Simulation summary

Crystal	Symmetry	Functional	Volume per atom [Å³ per atom]	measured
K2MgSi4O10	P-1	r2SCAN	14.3	-
Hf2FeRu	P4/mmm	r2SCAN	16.2	-
PtSnS4	C2/m	r2SCAN+rVV10	20.9	-
BaCr6S8	R-3	r2SCAN	19.6	-
NaLi3Th2Se6	C2/m	r2SCAN	24.9	-
Tl5SeBr2F	Cmc2_1	r2SCAN+rVV10	29.7	-
AuSnP2	C2/m	r2SCAN	20.9	-
Sc2AgZn	Cmcm	r2SCAN	19.2	-
SrCaZn2In2	P-3m1	r2SCAN	25.5	-
MnRu4Al5	P4/mmm	r2SCAN	13.5	-
YRhGe3	Pmn2_1	r2SCAN	19.3	-
NdNi4Si	Cmmm	r2SCAN	13.8	-
Mg4PdCu3	P4/mmm	r2SCAN	15.3	-
Na2PHS4	Pmn2_1	r2SCAN+rVV10	22.8	-
Cs2MnBr4	Pnma	r2SCAN+U+rVV10	38.1	volume 38.27 Å³/atom (diffraction)
TiNb2AuN	P4/mmm	r2SCAN	14.9	-
HfMnAl2	P4/mmm	r2SCAN	16.6	-
Sc2CrZrS6	R3	r2SCAN	20.5	-
YSc2Pt2In3	Amm2	r2SCAN	21.3	-
Cs3Sn2Br5Cl2	I4/mmm	r2SCAN+rVV10	39.6	-
BaMgPdAg	R3m	r2SCAN	26.8	-
LaIrAsO	P4/nmm	r2SCAN	18.2	-
CaFeSi	Cmme	r2SCAN+rVV10	19.0	-
La2Pd4AuSi3	P-4m2	r2SCAN	19.1	-